KGaSe2 (C2/c, monoclinic) ((001) biaxial strain, ε = +2.4%) was studied in TASK, where its calculated minimum direct band gap equals 3.807 eV.
Sr2Ga2Al2TeS7 (Cm, monoclinic) (-2.4% uniaxial deformation along [100]) was studied in HSE, where its calculated minimum direct band gap equals 3.806 eV.
Within HSE, Te2SeSO8 (Cm, monoclinic) ((010) biaxial strain, ε = +1%) is found to have a calculated minimum direct band gap of 4.409 eV.
When MgGeN2 (Pna21) is measured, the band gap is 4.28 eV (film, optical transmittance). Within HSE, MgGeN2 (R3m) is found to have a calculated minimum direct band gap of 1.467 eV.